First-principles data

Within LDA, ordered SnSe0.5Te0.5 (space group R-3m) is found to have a volume of 28.0 Å³ per atom.

Within r2SCAN, ordered Cd0.5Hg0.5S0.5Se0.5 (space group P3m1) (-3% isotropic strain within the (0001) plane) is found to have a volume of 26.6 Å³ per atom.

Within PBE, Ni (nickel) is found to have a volume of 10.9 Å³ per atom. As measured, Ni (Fm-3m) has a volume of 10.94 Å³/atom (diffraction).

alpha-quartz SiO2 (space group P3221) (+2.4% biaxial strain in the (0001) plane) was studied in PBE, where its volume equals 14.0 Å³ per atom. Experiment gives unstrained SiO2 (P3121) a volume of 12.58 Å³/atom (diffraction).

Within PET-OMat-S (machine-learned potential), SnSi3 (space group P-4m2) (+2.25% uniaxial strain along [110]) is found to have a volume of 24.0 Å³ per atom.

Within PET-OMat-S (machine-learned potential), Fe (iron) (space group I4/mmm) (remark: doubtful) is found to have a volume of 10.3 Å³ per atom. Measurements on Fe (Im-3m) find a volume of 11.73 Å³/atom (diffraction).

BiVSe4 (space group P21/m) (starting from the P21 structure) was studied in LDA, where its volume equals 29.4 Å³ per atom.

HfV3C4 (space group C2/m) was studied in GFN1-xTB (tight binding), where its volume equals 9.3 Å³ per atom.

Within PET-OMAD-S (machine-learned potential), ScYN2 (space group C2) is found to have a volume of 12.7 Å³ per atom.

K2PdCl4 (potassium tetrachloropalladate(II)) (space group P4/mmm) (+0.75% isotropic strain within the (001) plane) was studied in r2SCAN, where its volume equals 29.4 Å³ per atom. As measured, unstrained K2PdCl4 (P4/mmm) has a volume of 28.77 Å³/atom (diffraction).

Within r²SCAN+D3(BJ), SnSTe (space group P63mc) is found to have a volume of 26.3 Å³ per atom.

YBaCuCrO5 (space group P4mm) was studied in PET-OMat-S (machine-learned potential), where its volume equals 13.3 Å³ per atom.

Within PBEsol, YLaSi2O7 (space group C2) is found to have a volume of 13.6 Å³ per atom.

Within PET-OMAD-S (machine-learned potential), Ti4NbN5 (space group C2/m) (+0.75% isotropic strain within the (100) plane) is found to have a volume of 9.6 Å³ per atom.

Within revPBE, CuAu-ordered Ga2PAs (space group P-4m2) is found to have a volume of 23.0 Å³ per atom.

Within PET-MAD-S 1.6 (machine-learned potential), Ti4CN (space group I-4m2) is found to have a volume of 12.9 Å³ per atom.